Computed values

| formula | symmetry | system | theory | result | measured |
|---|---|---|---|---|---|
| RbYIn₂I₆ | R3 | - | DFT (PBEsol) | m_h* (harmonic average over directions) 0.647 m_0 | - |
| ordered Cs₀.₂₅Li₀.₇₅TaSe₃ | Im3̄ | - | r2SCAN meta-GGA | energy at which optical absorption first reaches 10 per micrometre 0.177 eV; 589 nm reflectivity 51.27 %; refractive index at a wavelength of 589 nm 3.313; 589 nm extinction coefficient 2.932; refractive index at a wavelength of 193 nm 2.156; 193 nm extinction coefficient 1.096 | - |
| InAt | Fm3̄m | - | HSE06 hybrid DFT | second-order elastic constant C44 2.94 GPa; Poisson's ratio ν_H in the Hill approximation 0.309; aggregate compressional wave velocity V_P 1.916 km s⁻¹; speed of sound (shear waves, polycrystal) 1.008 km s⁻¹; Debye temperature from elastic constants 94.23 K | - |
| Pd₃Cu₂In₂ | R3̄m | -1% (0001) biaxial strain | DFT (PBEsol) | computed band-gap energy 0.00 eV | - |
| C8H7BrO2Ru | P-1 | at 2 GPa | vdW-DF2 | atomic volume 11.1 Å^3/atom | C8H7BrO2Ru (P-1) at ambient pressure: volume 12.71 Å³/atom (298 K, diffraction) |
| La₆BiSe₈ | Fm3̄m | - | DFT-LDA | density of states within about 0.4 eV of the Fermi energy 0.476 states/eV per atom | - |
| SmCsSe₂ | R3̄m | - | PET-OMat-S (machine-learned potential) | lowest optical-branch frequency at the BZ center (negative for an imaginary mode) 50.03 cm-1 | - |
| Au₄Ga₃Bi₃ | P3m1 | +1% (0001) biaxial strain, out-of-plane dimension fixed | MS-PBEl | density of states within about 0.2 eV of the Fermi energy 0.402 states/eV per atom | - |
| ordered Hf₀.₅Ti₀.₅SnS₄ | C2/m | +1.2% (001) biaxial strain | HSE06 hybrid DFT | atomic volume 23.0 Å^3/atom | - |
| SnCd3SSe3 | I4mm | - | DFT (PBEsol) | formation enthalpy -0.47 eV per atom | - |
| ErCr₂Ga₂ | I4/mmm | - | MACE-MPA-0 (machine-learned potential) | lowest optical-branch frequency at the BZ center (negative for an imaginary mode) -74.02 cm-1 | - |
| Cd3ZnSe3Te | Pm | - | r2SCAN meta-GGA | conduction-band effective mass 0.10 m_0 | - |
| ordered Sn₀.₇₅Ge₀.₂₅O₂ | Pmmm | -0.5% (010) biaxial strain | PET-OMat-S+D3(BJ) (machine-learned potential) | atomic volume 11.7 Å^3/atom | - |
| Tl₆WO₁₂ | R3̄ | constrained to the La₆WO₁₂ lattice | r2SCAN meta-GGA | computed band-gap energy 0.23 eV | - |
| Hg₂Be₃SSe₄ | R3m | - | PET-MAD-S 1.6 (machine-learned potential) | formation enthalpy -0.59 eV per atom | - |
| Sc₅GaTe₄ | I4/m | pressurized to 2 GPa | DFT (PBEsol) | atomic volume 23.1 Å^3/atom | - |